DFT results

Nb<sub>4</sub>PS<sub>9</sub> (space group P3m1) by r2SCAN+rVV10 → atomic volume 26.3 Å³/atom
WO3 (space group P6cc) by r2SCAN → atomic volume 14.3 Å³/atom; vs experimental value: WO3 (P21/c): volume = 13.22 Å³/atom (diffraction)
Cs6Pb5InBr18 (space group P1), (232) surface by r2SCAN+rVV10 (remark: perhaps lowered by a distortion) → surface formation energy 0.24 J/m2
MgTi3V2Si2O16 (space group P21/c) by r2SCAN → atomic volume 11.5 Å³/atom
Al<sub>2</sub>GeO<sub>5</sub> (space group Cc) by HSE06 → computed bandgap energy 6.13 eV
MgCdSn<sub>2</sub>As<sub>4</sub> (magnesium cadmium tin arsenide) (space group I-4) by r2SCAN → G 25 GPa, E 66 GPa
Zn<sub>5</sub>O<sub>4</sub>S (space group Cmc2<sub>1</sub>) by HSE06 → computed bandgap energy 2.56 eV
GaSi<sub>3</sub>Se (space group R3m) by the study of doping limits (r2SCAN+rVV10, against HSE06's band edges) → p-type pinning energy relative to the VBM -0.65 eV, n-type doping limit below the conduction band minimum -0.27 eV
CsAuTe (space group Pmma) by r2SCAN → computed bandgap energy 1.46 eV
Lu<sub>5</sub>W<sub>2</sub>N<sub>5</sub> (lutetium tungsten nitride) (space group I4/mmm) by r2SCAN → G 147 GPa, E 355 GPa
Ti<sub>4</sub>MnCu<sub>3</sub>Cd<sub>2</sub> intermetallic (space group P4mm), (001) slab, slab: large by r2SCAN → E<sub>ad</sub> of H using r²SCAN 0.27 eV
Na2Cu2MgZnTe4 (space group P21/m) by HSE06 with spin-orbit coupling → HSE06 direct–fundamental gap difference including SOC 0.04 eV, decrease in the HSE06 bandgap on including SOC 0.07 eV
Bi<sub>2</sub>CdZnO<sub>4</sub>BrCl (space group Pm), (110) slab by r2SCAN+rVV10 → surface formation energy 0.59 J/m2
Cs<sub>8</sub>BaNi<sub>5</sub>Te<sub>10</sub> (cesium barium nickel telluride) (space group Cm) by HSE06 → computed band gap with SOC 1.41 eV
Mg2Cd3ZnO6 (space group C2/m), start: HSE06 by G0W0 from HSE06 → lowest direct HSE06+G0W0 bandgap 3.31 eV, difference between the lowest direct and fundamental band gaps (E<sub>dir</sub> − E<sub>g</sub>) from G₀W₀ on top of HSE06 0.32 eV
pyrochlore Nd<sub>2</sub>Ti<sub>2</sub>O<sub>7</sub> by HSE06 → atomic volume 12.4 Å³/atom; vs experimental value: Nd2Ti2O7 (P21): volume = 12.25 Å³/atom (diffraction)
monoclinic ZrTaWC3 (space group C2/m) by r2SCAN → G 214 GPa, E 524 GPa
Co2MoAl (space group Fm-3m), (110) surface by r2SCAN → surface formation energy 2.65 J/m2
Cu16AlB15OSe31 (space group P1) by r2SCANh → heat of formation -0.30 eV/atom
Nb<sub>22</sub>Se<sub>5</sub>S<sub>6</sub> (space group C2/m) by r2SCAN+rVV10 → G 62 GPa, E 156 GPa
Y<sub>2</sub>AlN (yttrium aluminum nitride) (space group Cmcm) by r2SCAN → largest atomic magnetic moment 0.08 μB, net magnetization 0.09 T, Fermi-level spin polarization magnitude 10 %
pyrochlore Lu<sub>2</sub>V<sub>2</sub>O<sub>7</sub> by r2SCANh → largest atomic magnetic moment 0.83 μB, net magnetization 0.19 T, energy gain of the FM state over the most stable alternative spin configuration 7 meV per magnetic atom; vs experimental value: ordered moment = 0.97 μB (powder, for V, 5 K, SQUID saturation moment per V), net moment = 0.176 μB/atom (at 5 K, by magnetisation measurements, on a polycrystal)
α-Sr2VO4 (space group I4/mmm), (001) surface by r2SCAN (remark: on (001), with the saddle 0.78 eV below the gas) → r2SCAN activation energy for H<sub>2</sub>O dissociation from the gas phase 0.00 eV
Ni<sub>6</sub>GaGe<sub>2</sub>Sb (space group P3m1) by RPBE → Cl adsorption energy (RPBE) -0.83 eV
SrTi16V7O40 (space group P-1) by r2SCAN+U (remark: the magnetic order is undecided) → largest atomic magnetic moment 2.08 μB, net magnetization 0.05 T, energy gain of the FM state over the most stable alternative spin configuration -5 meV per magnetic atom
Cu<sub>2</sub>CdO<sub>4</sub> (copper cadmium oxide) (space group I4<sub>1</sub>/a) by r2SCAN+U+rVV10 → incompressibility 155 GPa
LiNb<sub>6</sub>O<sub>12</sub> (lithium niobium oxide) (space group P1) by r2SCAN → theoretical density 5.83 g cm⁻³, formation energy with respect to competing phases 66 meV per atom, crystal binding energy relative to isolated atoms 6.60 eV/atom, N(E<sub>F</sub>) 0.18 per eV per atom
Ca<sub>6</sub>HfO<sub>8</sub> (calcium hafnium oxide) (space group Fm-3m), (210) slab by r2SCAN → surface formation energy 1.34 J/m2
Ba<sub>2</sub>CdAs<sub>2</sub> (barium cadmium arsenide) (space group Ibam) by r2SCAN → atomic volume 32.9 Å³/atom; vs experimental value: Ba2CdAs2 (Cmc21): volume = 32.18 Å³/atom (150 K, diffraction)
AcSi2 (space group P6/mmm) by PBEsol → theoretical density 6.86 g cm⁻³, formation energy with respect to competing phases 26 meV per atom, N(E<sub>F</sub>) 0.73 per eV per atom
Sr6BeTh6F30 (space group R-3) by r2SCAN+rVV10 → net magnetization 0.00 μB per atom
CoNiGa2 (space group Fm-3m) by r2SCAN → G 77 GPa, E 202 GPa